Computed values

[r2SCAN] Cl6CuTa in #148: formation energy per atom = -1.31 eV atom⁻¹
[r2SCAN+D4] antimony oxychloride in #40: formation energy per atom = -1.28 eV atom⁻¹ [expt.: SbOCl (P21/c): formation enthalpy -374 kJ/mol]